First-principles data

Boltzmann equation in r2SCAN predicts that Cu2GaAlSe4 (No. 82) has a coherence fraction κC/(κP + κC) at 300 K from r2SCAN BTE calculations of 1.45 %, an anisotropy factor κ_lat(max)/κ_lat(min) at T = 300 K from the BTE with the r2SCAN meta-GGA of 1.00, a lattice contribution to the thermal conductivity along the least conducting axis at 300 K, calculated by solving the BTE with the r²SCAN functional of 6.80 W/(m·K), an average phonon linewidth-to-frequency ratio at 300 K from the Boltzmann transport equation with r2SCAN of 1.73 % and an orientationally averaged κ_lat at 300 K from r2SCAN of 6.81 W/(m·K).

r2SCAN, for the best-conducting or the mean polarisation predicts that TbAu2Si2 (No. 139) has a threshold energy for interband transitions to give ε″ = 1 (most conductive or averaged polarisation) of 0.30 eV.

DFT (r2SCAN) gives Y2Si (No. 63) a magnetic moment of 0.00 μ_B/atom.

hybrid DFT (HSE06) predicts that HgBeTe2 (No. 122) has a largest eigenvalue of the κl tensor at 300 K (HSE06 + BTE) of 2.38 W/(m·K).

DFT (r2SCAN) gives BaCaGa4O8 (No. 44) a V/N of 14.0 Å³ per atom. When it is measured, the volume is 14.01 Å³/atom (293 K, diffraction).

r2SCAN+rVV10 gives a (010) slab of Y3AuO (No. 62) a surface energy σ of 1.49 J/m^2.

DFT (r2SCAN) gives the (10-10) surface of HfZr (P-6m2) a surface energy σ of 1.94 J/m^2.

GW (G₀W₀@HSE06) predicts that HgGaSbTe (No. 160) (start: HSE06) has a computed bandgap energy of 0.33 eV.

an optimally tuned hybrid (PBE-based) predicts that GaGeO3 (P-31m) has a tuned fraction of short-range exact exchange of 27.2 % and a position variance ⟨r²⟩ − ⟨r⟩² of the tuning Wannier function of 0.87 Å².

DFT (r2SCAN) gives a (0001) slab of LiCaNi2Ge2 (No. 164) (without spin polarization) a surface energy σ of 1.22 J/m^2.

Boltzmann equation in r2SCAN+rVV10 predicts that ordered Mg0.5Cd0.5Po (No. 160) has a coherence fraction κC/(κP + κC) at 300 K from r2SCAN BTE calculations of 1.89 %, an anisotropy factor κ_lat(max)/κ_lat(min) at T = 300 K from the BTE with the r2SCAN meta-GGA of 1.01, a lattice contribution to the thermal conductivity along the least conducting axis at 300 K, calculated by solving the BTE with the r²SCAN functional of 2.67 W/(m·K), an average phonon linewidth-to-frequency ratio at 300 K from the Boltzmann transport equation with r2SCAN of 2.53 % and a mean phonon thermal conductivity κph at 300 K calculated using r2SCAN with van der Waals corrections of 2.7 W/(m·K).

DFT (r2SCAN) gives Lu2ZrN2 (No. 71) a ΔHf of -1.54 eV/atom.